Simulation summary

When defect chalcopyrite zinc gallium telluride is calculated with PBEsol, the isotropic shear modulus μ (Hill approximation) is 21.56 GPa, the VRH-averaged elastic modulus E is 53.62 GPa, the C11 is 52.62 GPa, the C12 is 24.05 GPa, the C13 is 26.28 GPa and the C33 is 55.09 GPa.

When ZnBeSeTe (space group R3m) is calculated with PBEsol, the isotropic shear modulus μ (Hill approximation) is 34.12 GPa, the VRH-averaged elastic modulus E is 86.59 GPa, the C11 is 113.3 GPa, the C12 is 39.09 GPa and the C13 is 32.92 GPa.

We ran SevenNet-0 (machine-learned potential) on TiNbCN (space group P3m1) and found that its isotropic shear modulus μ (Hill approximation) is 115.9 GPa, its VRH-averaged elastic modulus E is 302.4 GPa, its C11 is 435.2 GPa, its C12 is 166.7 GPa, its C13 is 132.9 GPa and its C33 is 596.7 GPa. Experimentally, TiNbCN (alloy, Fm-3m) has a Young's modulus of 460 GPa (sound velocity).

When BaCa2Sb2 (space group P-3m1) is calculated with PET-MAD-S 1.6 (machine-learned potential), the isotropic shear modulus μ (Hill approximation) is 19.07 GPa, the VRH-averaged elastic modulus E is 47.39 GPa, the C11 is 55.98 GPa, the C12 is 22.36 GPa, the C13 is 19.58 GPa and the C33 is 43.69 GPa.

When rocksalt lithium iodide is calculated with LDA, the isotropic shear modulus μ (Hill approximation) is 17.15 GPa, the VRH-averaged elastic modulus E is 42.14 GPa, the C11 is 49.31 GPa, the C12 is 14.22 GPa, the C44 is 16.88 GPa and the highest Γ-point phonon frequency of the simulation cell is 187.6 cm-1. Experiment gives LiI (Fm-3m) a shear modulus of 10.89 GPa (NaCl structure, polycrystal, 298 K, Voigt-Reuss-Hill average of single-crystal constants, from single-crystal elastic constants), a Young's modulus of 27.45 GPa (NaCl structure, polycrystal, 298 K, Voigt-Reuss-Hill average of single-crystal constants, from single-crystal elastic constants), a C11 of 29.07 GPa (NaCl structure, single crystal, 298 K, adiabatic, ultrasonic), a C12 of 14.28 GPa (295 K, adiabatic constant) and a C44 of 13.5 GPa (300 K).

We ran PET-OMAD-S (machine-learned potential) on pyrite-type osmium diselenide and found that its isotropic shear modulus μ (Hill approximation) is 98.45 GPa, its VRH-averaged elastic modulus E is 244.9 GPa, its C11 is 325.1 GPa, its C12 is 76.72 GPa, its C44 is 84.25 GPa and its VRH Poisson's ratio is 0.244.

When CuLi (space group P4/mmm) is calculated with PET-OMAD-S (machine-learned potential), the isotropic shear modulus μ (Hill approximation) is 15.47 GPa, the VRH-averaged elastic modulus E is 42.57 GPa, the highest Γ-point phonon frequency of the simulation cell is 465.0 cm-1, the VRH Poisson's ratio is 0.376, the polycrystalline longitudinal sound velocity is 4.048 km s⁻¹ and the polycrystalline shear wave velocity is 1.806 km s⁻¹.

We ran PBEsol on MgGeP2 (space group I-42d) and found that its isotropic shear modulus μ (Hill approximation) is 30.32 GPa, its VRH-averaged elastic modulus E is 79.30 GPa, its C11 is 106.1 GPa, its C12 is 51.40 GPa and its C13 is 57.70 GPa.

We ran PET-MAD-S 1.6 (machine-learned potential) on TiKS2 (space group P-3m1) and found that its isotropic shear modulus μ (Hill approximation) is 36.81 GPa, its VRH-averaged elastic modulus E is 91.96 GPa, its C11 is 107.3 GPa, its C12 is 40.19 GPa, its C13 is 27.75 GPa and its C33 is 145.6 GPa.

When wurtzite zinc sulfide (uniaxial [0001] strain of +1%) is calculated with PBEsol, the isotropic shear modulus μ (Hill approximation) is 34.08 GPa, the VRH-averaged elastic modulus E is 89.18 GPa, the C11 is 125.8 GPa, the C12 is 59.03 GPa and the C13 is 44.79 GPa. In the lab, unstrained ZnS (P63mc) shows a shear modulus of 33.3 GPa (single crystal), a Young's modulus of 87.3 GPa (single crystal), a C11 of 131.2 GPa, a C12 of 60 GPa (single crystal, ultrasonic) and a C13 of 50.9 GPa.

When ScCaGeH (space group P-6m2) is calculated with PET-OMAD-S (machine-learned potential), the isotropic shear modulus μ (Hill approximation) is 25.69 GPa, the VRH-averaged elastic modulus E is 66.87 GPa, the VRH Poisson's ratio is 0.301, the polycrystalline longitudinal sound velocity is 5.070 km s⁻¹, the polycrystalline shear wave velocity is 2.704 km s⁻¹ and the elastic-constant Debye temperature TD is 338.6 K.

We ran PET-OMAD-S (machine-learned potential) on Ga4P3As (space group P-4m2) and found that its isotropic shear modulus μ (Hill approximation) is 43.30 GPa, its VRH-averaged elastic modulus E is 108.8 GPa, its C11 is 140.4 GPa, its C12 is 27.82 GPa, its C13 is 54.79 GPa and its C33 is 113.5 GPa.